{"compound": "monoclinic Rb2KInBr4", "space_group": "#10", "system": "under uniaxial strain of -1% in the [001] direction", "method": "r²SCAN", "calculated smallest direct gap [eV]": 3.520}
{"compound": "tetragonal LaCd2HgSi", "space_group": "#107", "method": "GGA-PBEsol", "lowest q = 0 optical phonon frequency ν_opt (minus sign if imaginary) [cm⁻¹]": 56.02}
{"compound": "monoclinic Si2S3O", "space_group": "#5", "method": "HSE12s", "lowest q = 0 optical phonon frequency ν_opt (minus sign if imaginary) [cm⁻¹]": 103.7}
{"compound": "tetragonal CsRbTeF4Br2", "space_group": "#119", "method": "HSE", "remark": "doubtful", "average electron effective mass [m₀]": 0.67}
{"compound": "hexagonal LaInO3", "space_group": "#194", "method": "WC", "calculated bandgap energy [eV]": 2.2}
{"compound": "AcAg2BSe3S", "space_group": "P1", "method": "PET-OMat-S (machine-learned potential)", "volume [Å^3/atom]": 23}
{"compound": "beta-cristobalite SiO2", "space_group": "#122", "measured": "SiO2 (P42/mnm): optical gap 8.75 eV (single crystal, 290 K, optical absorption threshold)", "method": "HSE", "calculated smallest direct gap [eV]": 7.594}
{"compound": "trigonal Eu2O2Se", "space_group": "#164", "system": "under uniaxial strain of -3% in the [11-20] direction", "method": "r²SCAN", "magnetization M [Bohr magnetons per atom]": 2.4}